Simulation summary

## YRh7 (Fm-3m)
DFT (LDA) results
N(E) within ~0.4 eV of EF: 1.058 states/eV per atom

## SnGe2Si5 (P3m1, #156)
DFT-PBEsol results
N(E) within ~0.4 eV of EF: 0.130 states/eV per atom

## HfZrTiTe6 (P3m1, #156)
SOGGA11 results
N(E) within ~0.4 eV of EF: 0.383 states/eV per atom

## V15Al (Pm-3m, #221), neutral vanadium monovacancy (v_V) (site 1 of 4), simulation box of 32 atoms
DFT (r2SCAN) results
N(E) within ~0.4 eV of EF: 1.368 states/eV per atom

## LaPt6Ge3Si (P-6m2), neutral Pt vacancy (4-fold site), 33-atom cell
DFT (r2SCAN) results
N(E) within ~0.4 eV of EF: 0.369 states/eV per atom

## L21 TaCo2Al
rev-vdW-DF2 results
N(E) within ~0.4 eV of EF: 0.560 states/eV per atom
DOS spin polarization near EF: -2.51 %
largest atomic spin magnetic moment: 0.978 μB
experiment: ordered moment = 0.75 μB (for Co)

## Y6RhZn (C2/m, #12), Ag substitutional on Zn (AgZn), 1 out of 4
hybrid DFT (HSE06) results
N(E) within ~0.4 eV of EF: 0.954 states/eV per atom

## Sc3C2Sb (P63/mmc, #194), neutral Sc monovacancy (VSc) (6-fold site), simulation box of 36 atoms
DFT (LDA) results
remark: doubtful: the average over energy may be far from the value at the Fermi level itself, and can even change the other way
N(E) within ~0.4 eV of EF: 0.622 states/eV per atom

## TiNi3Si4 (Pmc21)
vdW-DF3-opt2 results
N(E) within ~0.4 eV of EF: 0.443 states/eV per atom

## Au5Al2 (P-1)
DFT-PBEsol results
N(E) within ~0.4 eV of EF: 0.284 states/eV per atom

## Hf3ZrN (Pm-3m, #221)
HISS results
N(E) within ~0.4 eV of EF: 0.695 states/eV per atom

## Ti2NbCo6Al3 (Pmm2, #25)
BLYP results
N(E) within ~0.4 eV of EF: 0.791 states/eV per atom

## Fe4NiGa2 (C2/m)
DFT-PBEsol results
N(E) within ~0.4 eV of EF: 0.564 states/eV per atom
DOS spin polarization near EF: 3.09 %
largest atomic spin magnetic moment: 2.173 μB

## Pt3TeS2Se3 (P3m1, #156)
DFT-PBEsol results
remark: doubtful
N(E) within ~0.4 eV of EF: 0.279 states/eV per atom

## Sr4BiP2 (I-42d, #122), Si substitutional on Bi (SiBi), 1 out of 4
optPBE-vdW results
N(E) within ~0.4 eV of EF: 0.779 states/eV per atom

## La2Pt4PdGa3 (C222, #21), Ge substitutional on Ga (GeGa) (8-fold site), 1 out of 9
DFT (r2SCAN) results
remark: doubtful: the cells may differ in a second way, such as a distortion that only some of them made, so their differences needn't come from the stated change
N(E) within ~0.4 eV of EF: 0.433 states/eV per atom

## ZrSnSe4, Ga substitutional on Sn (GaSn) in a sheet, 25% Ga doping
hybrid DFT (HSE06) results
N(E) within ~0.4 eV of EF: 0.275 states/eV per atom

## LaAl2Si2 (I4/mmm, #139)
WC results
N(E) within ~0.4 eV of EF: 0.520 states/eV per atom

## FeCo2NiB4 (Pm, #6)
DFT-PBEsol results
N(E) within ~0.4 eV of EF: 0.372 states/eV per atom

## Au4AgCu2Sn5 (P3m1, #156), neutral Cu monovacancy (VCu) (next to 3 Ag, 2 Au and 3 Sn), simulation box of 36 atoms
r²SCAN+D3(BJ) results
N(E) within ~0.4 eV of EF: 0.369 states/eV per atom

## Ta2Si (Pnma), Co substituting for Ta (10-fold site), 1 in 16
DFT-PBEsol results
N(E) within ~0.4 eV of EF: 0.494 states/eV per atom
DOS spin polarization near EF: -7.06 %
total magnetic moment per cell: 0.973 μB
largest atomic spin magnetic moment: 0.709 μB

## Hf5TaC2 (P3m1, #156), N substitutional on C (NC) (next to 3 Hf and 3 Ta), 12.5% N doping
DFT-PBEsol results
N(E) within ~0.4 eV of EF: 0.780 states/eV per atom

## full-Heusler Co2FeSi, Pt substitutional on Fe (PtFe), 25% Pt doping
DFT (r2SCAN) results
N(E) within ~0.4 eV of EF: 0.425 states/eV per atom
DOS spin polarization near EF: -23.61 %
total magnetic moment per cell: 20.89 μB
largest atomic spin magnetic moment: 3.101 μB

## Fe2Pt9Zn (P4/mmm, #123), neutral Pt on the Zn site (PtZn), simulation box of 48 atoms
r²SCAN+rVV10 results
N(E) within ~0.4 eV of EF: 0.737 states/eV per atom
DOS spin polarization near EF: -8.08 %
largest atomic spin magnetic moment: 3.579 μB

## SrPdNiZn (R3m, #160), neutral Zn on the Pd site (ZnPd), simulation box of 32 atoms
r²SCAN+rVV10 results
N(E) within ~0.4 eV of EF: 0.480 states/eV per atom

## TiRh6Al5 (Cmmm, #65), neutral Rh monovacancy (VRh) (next to 7 Al and 1 Ti), simulation box of 36 atoms
HISS results
N(E) within ~0.4 eV of EF: 0.213 states/eV per atom

## Hf2Nb3C5 (C2/m, #12), Ti substitutional on Nb (TiNb) (site 1 of 2), 1 out of 9
DFT-PBEsol results
N(E) within ~0.4 eV of EF: 0.291 states/eV per atom

## W6PtNi (P4/mmm), Li substituting for Ni, 1 in 4
DFT (r2SCAN) results
N(E) within ~0.4 eV of EF: 0.714 states/eV per atom

## CaCuO2 (P4/mmm, #123), W substitutional on Ca (WCa), 1 out of 8
rev-vdW-DF2 results
N(E) within ~0.4 eV of EF: 0.297 states/eV per atom

## HfPt2Ag (P4/mmm, #123)
DFT (r2SCAN) results
N(E) within ~0.4 eV of EF: 0.258 states/eV per atom

## Si4CGe3 (P-4m2)
SCAN results
N(E) within ~0.4 eV of EF: 0.066 states/eV per atom

## D019 Mn3Ge, Zn substitutional on Ge (ZnGe), 1 out of 6
hybrid DFT (HSE06) results
N(E) within ~0.4 eV of EF: 0.475 states/eV per atom
DOS spin polarization near EF: -52.53 %
total magnetic moment per cell: 76.04 μB
largest atomic spin magnetic moment: 4.323 μB